DFT results

With DFT-LDA, we obtain for NaAlBr4 (Cmmm) (on the lattice of CuAlBr4) a calculated bandgap of 2.35 eV. Calculations on Ag₄CuAl₅ (#187) with DFT (PBEsol) yield an electronic density of states near the Fermi level (within about 0.2 eV) of 0.235 states/eV per atom. Calculations on HfZrTiN₃ (#156) (ε_biax = +0.5% in the (0001) plane) with PET-OMat-S (machine-learned potential) yield an atomic volume of 11.2 Å^3/atom. With MACE-MPA-0 (machine-learned potential), we obtain for BaGa₅ (#191) (remark: without LO-TO splitting) a top zone-centre optical mode of 145 1/cm. With r²SCAN+rVV10, we obtain for TeSiO₄ (#65) a hole effective mass (harmonic mean over directions) of 0.501 m_0. In experiments on unstrained LaLuO3 (perovskite, Pnma), the optical gap is 5.6 eV. With HSE06@PBE, we obtain for LaLuO₃ (#156) (+1.5% (0001) biaxial strain, out-of-plane dimension fixed) a calculated E_g (direct) of 5.755 eV. With SevenNet-l3i5 (machine-learned potential), we obtain for YCu₂Lu (#225) a G_H of 25.11 GPa, a Young's modulus E in the Hill approximation of 67.57 GPa, an elastic constant C11 of 108.7 GPa, an elastic constant C12 of 55.18 GPa, an elastic constant C44 of 24.07 GPa and a ν_VRH of 0.346. As measured, CaCo2O4 (Pnma) has a = 8.789, b = 2.901, c = 10.282 Å (powder X-ray diffraction, on the paper's own axes). Calculations on CaCo2O4 (Pnma) with DFT-LDA yield an a-axis lattice constant of 8.567 angstrom, a cell parameter along the b axis of 2.872 angstrom, a c-axis length of 10.06 angstrom, a D_calc of 5.955 g/cc, an average nearest-neighbor distance ⟨d_NN⟩ of 1.942 angstrom and a shortest Co–X distance (X any atom) of 1.868 angstrom. Calculations on CrTaC2 (P4/mmm) with MACE-MPA-0 (machine-learned potential) yield an atomic volume of 10.0 Å^3/atom. Calculations on MgZn₅S₆ (#156) with PBE+D3 yield an atomic volume of 20.1 Å^3/atom. Calculations on Tl₃AsSe₃ (#160) (under +2.25% shear between [11̄00] and [112̄0]) with PET-OMat-S (machine-learned potential) yield a strain energy per atom of 0.201 meV atom⁻¹ and a shear component of the stress tensor of 0.092 GPa. Calculations on B2 TiZn (ε_biax = -1.6% in the (001) plane) with WC (remark: without LO-TO splitting) yield a top zone-centre optical mode of 232 1/cm. With DFT (PBE), we obtain for PtAu (#187) an atomic volume of 16.7 Å^3/atom. Calculations on ordered Ge₀.₅Si₀.₅O₂ (#12) (1.5 GPa) with vdW-DF-cx yield a hole effective mass (harmonic mean over directions) of 1.274 m_0. Experimentally, ZnGeN2 (Pna21) has a volume of 11.40 Å³/atom (diffraction). With PBE+D3, we obtain for ZnGeN2 (R3m) an atomic volume of 11.9 Å^3/atom. Calculations on Na₈InHg₃Pb₄ (#187) (ε_biax = -1.5% in the (0001) plane) with DFT-LDA yield an electronic density of states near the Fermi level (within about 0.4 eV) of 0.238 states/eV per atom, a strain energy per atom of 3.458 meV atom⁻¹ and an average in-plane stress (tensile positive) of -1.372 GPa.